Computed values

Task: estimate the r²SCAN result for strontium aluminum oxide (Sr3Al2O6) (R3c, #161).
Answer: G-modulus 47 GPa and elastic modulus 122 GPa

Q: What does the study of a defect (r2SCAN, along one configuration coordinate) give for the point defect Na_Hg in ordered Mg0.75Hg0.25S (P-43m, #215)?
A: The FWHM of the defect emission band at 300 K is 0.43 eV and the Huang–Rhys parameter S of the defect center is 17.5.

Task: estimate the r²SCAN result for ordered Mg0.5Zn0.5S (I-42d, #122).
Answer: hydrogenic donor ionization energy ED 69.4 meV, effective Bohr radius of a hydrogenic donor 14.1 Å and ε_static (point-charge screening) 7.3

Task: estimate the r²SCAN result for LaAu4Zn6 (P-6m2).
Answer: volume 18.0 A^3/atom

Q: What does r2SCANh give for orthorhombic Cu2ZnSiS4?
A: The theoretical minimum direct band gap is 2.53 eV, the ρ_calc is 4.03 g/cc and the energy relative to competing phases is -22 meV atom⁻¹.
As measured, it has a smallest direct gap of 3.48 eV (wurtz-stannite, single crystal, E parallel to c, extrapolated to 0 K, piezoreflectance) and a density of 3.94 g/cm³ (orthorhombic wurtz-stannite, observed).

Task: estimate the r2SCAN+U+rVV10 result for the (010) surface of CuCrO4 (Cmcm).
Answer: ionisation energy 8.46 eV

Task: estimate the r²SCAN result for nickel phosphide (Ni7P4) (P-6m2, #187).
Answer: maximum atomic magnetic moment μ_max 0.47 μ_B, magnetic polarization J 0.00 T, magnitude of the spin polarisation P at the Fermi energy 0.00 % and ferromagnetic stabilization energy relative to the lowest competing magnetic order -5 meV per magnetic atom

Task: estimate the RPBE result for the (100) surface of tin selenide (Sn5Se4) (P21/c, #14) (remark: relaxed again to a volume 15% larger than its try's).
Answer: RPBE adsorption energy of CO -0.03 eV

Task: estimate the r²SCAN result for scandium nickel silicide (ScNiSi) (Pnma, #62).
Answer: theoretical band-gap energy 0.00 eV

Q: What does r²SCAN give for C15 LaPt2 (Fd-3m, #227)?
A: The volume is 19.9 A^3/atom.
As measured, it has a volume of 19.63 Å³/atom (diffraction).

Q: What does r²SCAN give for MnBO3 (C2/c)?
A: The maximum atomic magnetic moment μ_max is 3.27 μ_B, the magnetic polarization J is 0.00 T and the ferromagnetic stabilization energy relative to the lowest competing magnetic order is -5 meV per magnetic atom.

Task: estimate the HSE result for Tm2O2S (P-3m1, #164).
Answer: heat of formation -3.42 eV per atom

Task: estimate the r²SCAN result for lead yttrium oxide (PbYO) (P4/nmm, #129).
Answer: heat of formation -2.33 eV per atom

Task: estimate the derived from a search for surface states (r2SCAN) result for Tl2HgSnSe4 (I-42m) (remark: may differ on a face or cut of like energy).
Answer: surface band gap as a percentage of the bulk gap at the semi-local level 100 %

Q: What does r²SCAN give for the (110) surface of dysprosium indium nitride (Dy3InN) (Pm-3m, #221)?
A: The surface energy γ is 1.50 J/m².

Task: estimate the r²SCAN result for Ba3SrNb2O9 (P63/m).
Answer: heat of formation -3.19 eV per atom